formula & space group & case & theory & remark & volume [Å³/atom] & experimental value \\
\hline
B2 CaO & - & - & PET-OMAD-S (machine-learned potential) & - & 12 & CaO (Fm-3m): volume 13.97 Å³/atom (293 K, diffraction) \\
Ti$_{2}$Cr & #63 & - & DFT-r2SCAN & - & 15 & - \\
TiRuCN & I-4m2 & - & DFT-r2SCAN & - & 10 & - \\
Ca$_{2}$SnO$_{4}$ & #55 & +3% (001) biaxial strain & DFT-PBEsol & - & 13 & unstrained Ca2SnO4 (Pbam): volume 13.02 Å³/atom (diffraction) \\
BaCdSn & #63 & - & MACE-MPA-0 (machine-learned potential) & - & 35 & - \\
MgZrIrIn & #216 & +1.5% (001) biaxial strain & DFT-PBEsol & - & 18 & - \\
BaSr2FeO5 & Immm & - & DFT-HSE06 & - & 15 & - \\
Y$_{2}$MnZnC & #123 & - & DFT-r2SCAN & doubtful & 19 & - \\
AlGaN$_{2}$ & #65 & - & DFT-PBEsol & - & 11 & - \\
Ti$_{2}$CuGe & #123 & - & DFT-PBEsol & - & 14 & - \\
Ca2MoO5 & C2 & at 6 GPa & DFT-r2SCAN & - & 14 & - \\
Cu$_{2}$SnGeP$_{4}$ & #82 & - & r2SCAN+D3(BJ) & - & 19 & - \\
Zr$_{3}$S$_{2}$Se$_{4}$ & #164 & -1% (0001) biaxial strain & rVV10+SOC & - & 25 & - \\
PtS & #84 & ε_[110] = -1.5%, uniaxial & DFT-PBEsol & - & 17 & unstrained PtS (P42/mmc): volume 18.36 Å³/atom (diffraction) \\
GaAlAsSb & #25 & - & DFT-PBEsol & - & 26 & - \\
Ca$_{4}$Pd$_{4}$ZnCd & #12 & - & PET-OMat-S (machine-learned potential) & - & 23 & - \\
ScZn2 & P6/mmm & - & DFT-r2SCAN & - & 17 & - \\
KAlSiO$_{4}$ & #82 & - & SOGGA11 & - & 17 & KAlSiO4 (P63): volume 14.35 Å³/atom (diffraction) \\
WRh & Pmma & -1.2% biaxial strain in the (010) plane & PET-OMat-S (machine-learned potential) & - & 15 & - \\
AlSe & #160 & - & DFT (LDA) & - & 24 & - \\
Y$_{2}$Si$_{2}$O$_{7}$ & #227 & - & r2SCAN+rVV10 & - & 10 & Y2Si2O7 (C2/m): volume 12.92 Å³/atom (280 K, diffraction) \\
TiZrTa$_{2}$N$_{4}$ & #25 & - & AM05 & - & 10 & - \\
KLi2P & Pmmn & - & PBEsol+D3 & - & 21 & - \\
TaSnSi$_{2}$CGe$_{3}$ & #8 & - & PET-MAD-S 1.6 (machine-learned potential) & - & 21 & - \\